Formula, Symmetry, System, Method, Remark, Result, experiment
tetragonal YAlN2, P4/mmm, -, GGA-PBEsol, -, theoretical smallest direct gap 0.318 eV, -
trigonal ScGe2SbTe5, P3m1, -, GGA-PBEsol, doubtful, mean electron effective mass 0.25 electron masses, -
orthorhombic VMo2NiSi2, Pmma, -, SevenNet-0 (machine-learned potential), -, shear modulus (Hill average) 55.83 GPa; Young's modulus (Hill average) 153.3 GPa; Poisson's ratio (Hill average) 0.373; longitudinal speed of sound in a polycrystal 6.150 km/s; transverse speed of sound in a polycrystal 2.764 km/s; elastic Debye temperature 389.4 K, -
tetragonal tungsten(VI) oxide (WO3), P-421m, -, GGA-PBE, -, volume 14.3 Å³ per atom, WO3 (P21/c): volume 13.24 Å³/atom (diffraction)
triclinic Cd3FeC4O12, P-1, -, PBE+U, -, volume 11.6 Å³ per atom, -
orthorhombic Pb2SnTiO6, Pmm2, biaxially strained by -1.6% in the (001) plane, LDA, -, mean electron effective mass 0.75 electron masses, -
tetragonal Rb4HCl3, I4/mmm, -, MS2, doubtful: it includes the strain energy of another functional's geometry, energy relative to the P4/mmm order 0.123 meV/atom, -
trigonal ZrSn2S6, P-3m1, -, HSE, -, theoretical smallest direct gap 2.323 eV, -
trigonal HgZnS2, P3m1, uniaxial strain ε = +1.6% along [0001], GGA-PBE, -, "energy relative to the unstrained cell 1.669 meV/atom; uniaxial stress, positive in tension 1.463 GPa", -
tetragonal SrPbTi2O6, P4/mmm, biaxially strained by -3% in the (001) plane, LDA, -, hole mass (harmonic mean over directions) 0.703 m_e, -
cubic TiNbCo4, F-43m, biaxially strained by +3% in the (110) plane, r²SCAN, -, density of states within about 0.2 eV of the Fermi level 1.527 states/eV per atom, -
trigonal CaMg2Sb2, P-3m1, -, r²SCAN, -, shear modulus (Hill average) 29.32 GPa; Young's modulus (Hill average) 71.84 GPa; elastic constant C11 86.74 GPa; elastic constant C12 29.29 GPa; elastic constant C13 21.87 GPa, -